Calculated properties

formula, symmetry, functional, incompressibility [GPa], measured
zinc-blende GaN, F-43m, PBE+D3(BJ), 178, GaN (P63mc): bulk modulus 202.4 GPa (experimental value quoted from Tsuchiya et al.)
tetragonal ordered Cs0.5Rb0.5H, P4/mmm, PBE, 13, -
orthorhombic Co3Pd, Cmmm, EAM (force field), 175, -
In4PAs3, Cmmm, GFN1-xTB (tight binding), 96, -
hexagonal AlBNAs, P-6m2, PET-OMat-S+D3(BJ) (machine-learned potential), 82, -
tetragonal Mo2YKO6, P4/mmm, MACE-MPA-0 (machine-learned potential), 154, -
monoclinic CoZnPt2O4, P2/m, MACE-MPA-0 (machine-learned potential), 142, -
tetragonal ordered Zn0.5Cd0.5O, P4/mmm, PBEsol, 161, -